DFT results

Compound & Space group & Method & Result & measured \\
\hline
Sr$_{2}$NiTeO$_{6}$ & P2$_{1}$/c & hybrid DFT (HSE06) & calculated direct gap E$_{g}$^dir 3.73 eV & Sr2NiTeO6 (C2/m): band gap = 3.71 eV (powder, 298 K, diffuse reflectance) \\
K$_{3}$Li$_{3}$As$_{2}$ & R-3m & hybrid DFT (HSE06) & calculated direct gap E$_{g}$^dir 1.73 eV & - \\
HfZrI$_{4}$ & P2$_{1}$/m & hybrid DFT (HSE06) & calculated direct gap E$_{g}$^dir 0.74 eV; ρ 5.91 g/cm^3; energy relative to competing phases 48 meV/atom & - \\
CsAgCl$_{2}$ & I4/mcm & DFT (r2SCAN) & calculated direct gap E$_{g}$^dir 2.93 eV & - \\
Ca$_{3}$In$_{2}$Te$_{4}$ & P-3m1 & hybrid DFT (HSE06) & calculated direct gap E$_{g}$^dir 1.42 eV & - \\
ThRhBi & F-43m & hybrid DFT (HSE06) & calculated direct gap E$_{g}$^dir 1.08 eV & - \\
BiCdO$_{2}$I & P4/mmm & hybrid DFT (HSE06) & calculated direct gap E$_{g}$^dir 2.30 eV & BiCdO2I (alloy, I4/mmm): band gap = 2.52 eV (nanostructure, optical absorption edge) \\
K$_{3}$Sb$_{2}$(NO$_{3}$)$_{2}$F$_{7}$ & C2/m & r2SCANh & calculated direct gap E$_{g}$^dir 4.70 eV; calculated band gap including spin-orbit coupling 4.68 eV; ρ 3.43 g/cm^3; energy relative to competing phases 121 meV/atom & - \\